Simulation summary

CdI₂Se₃ [P-3] by DFT-r2SCAN => computed bandgap 1.70 eV
intermetallic Pt₈Cu₇In₃ [Cmmm] by vdW-DF-cx => computed bandgap 0.00 eV
CO₄Si₃ [C2/c] by DFT-r2SCAN => computed bandgap 6.36 eV
monoclinic LaO₄V by DFT-HSE06 => computed bandgap 5.15 eV [experiment: band gap 3.5 eV (monoclinic monazite, powder)]